First-principles data

ordered W₀.₅Mo₀.₅PSb (Cm), substitutional Te impurity at the Sb site (Te_Sb) (next to 1 Mo, 1 P and 2 W), x_Te = 12.5%; DFT-r2SCAN; lattice constant a 12.04 Å; lattice constant b 3.293 Å; lattice constant c 5.448 Å; mean distance from the doped site to its 4 nearest neighbours 2.725 Å; change in volume per atom 0.323 %
TiIr₂Cu (P4/mmm), substitutional Zn impurity at the Cu site (Zn_Cu), site fraction 1/8; DFT-r2SCAN; lattice constant a 3.933 Å; lattice constant c 3.554 Å; mean distance from the doped site to its 12 nearest neighbours 2.709 Å; change in volume per atom 0.361 %
chalcopyrite-type zinc tin antimonide, substitutional Mn impurity at the Sn site (Mn_Sn), x_Mn = 10%; DFT-r2SCAN; lattice constant a 6.291 Å; lattice constant c 12.60 Å; mean distance from the doped site to its 4 nearest neighbours 2.693 Å; change in volume per atom -1.189 %
Pd₈Zn₂Se (P4/mmm); DFT-r2SCAN; lattice constant a 3.913 Å; lattice constant c 10.95 Å
CoPt6In (Pmmm), Fe substituting for Co, 1 in 4; DFT-PBEsol; lattice constant a 3.914 Å; lattice constant b 3.916 Å; lattice constant c 7.857 Å; mean distance from the doped site to its 12 nearest neighbours 2.728 Å; change in volume per atom 0.183 %
TaNiAl₂ (P4/mmm); DFT-r2SCAN; lattice constant a 2.850 Å; lattice constant c 6.937 Å; density 8.655 g/cm³; mean distance to the nearest neighbour 2.566 Å; shortest distance between two atoms 2.471 Å
Mg₂TaPt₃ (P4/mmm), substitutional Cd impurity at the Mg site (Cd_Mg), site fraction 1/8; DFT-r2SCAN; lattice constant a 2.899 Å; lattice constant c 11.35 Å; mean distance from the doped site to its 12 nearest neighbours 2.845 Å; change in volume per atom 0.983 %
Mg3Zn5S5Se3 (P3m1); DFT-r2SCAN; lattice constant a 3.957 Å; lattice constant c 25.85 Å
HfPdCuIn (F-43m), Ni substituting for Pd, 1 in 8; DFT-r2SCAN; lattice constant a 6.436 Å; mean distance from the doped site to its 8 nearest neighbours 2.726 Å; change in volume per atom -0.973 %
MgYPdAu (F-43m); DFT-r2SCAN; lattice constant a 6.808 Å; density 8.768 g/cm³; mean distance to the nearest neighbour 2.948 Å; shortest distance between two atoms 2.948 Å
copper(I) dicyanamide (Cmcm), substitutional Ge impurity at the N site (Ge_N) (next to 1 C), site fraction 1/24; r2SCAN+D3(BJ); lattice constant a 3.393 Å; lattice constant b 6.009 Å; lattice constant c 15.77 Å; mean distance from the doped site to its nearest neighbour 1.782 Å; change in volume per atom 4.335 %
Co3PdNi3 (I4mm); DFT-r2SCAN; lattice constant a 2.532 Å; lattice constant c 24.74 Å; density 9.616 g/cm³; mean distance to the nearest neighbour 2.471 Å; shortest distance between two atoms 2.445 Å
TiMn₂Sb (Fm3̄m); DFT-PBEsol; lattice constant a 5.995 Å; density 8.617 g/cm³; mean distance to the nearest neighbour 2.596 Å; shortest distance between two atoms 2.596 Å
MoSi2-type Ti₂Pd (I4/mmm), substitutional Al impurity at the Ti site (Al_Ti), site fraction 1/18; DFT-r2SCAN; lattice constant a 3.082 Å; lattice constant c 10.01 Å; mean distance from the doped site to its 14 nearest neighbours 2.927 Å; change in volume per atom -0.516 %
AgC4N3 (Ima2); rVV10; lattice constant a 7.907 Å; lattice constant b 9.652 Å; lattice constant c 6.439 Å [lab value: a = 8.008, b = 10.072, c = 6.228 Å (single crystal, 250 K, single-crystal X-ray diffraction, on the paper's own axes)]
Ca2ZrPd9 (P4/mmm); DFT-r2SCAN; lattice constant a 4.058 Å; lattice constant c 12.20 Å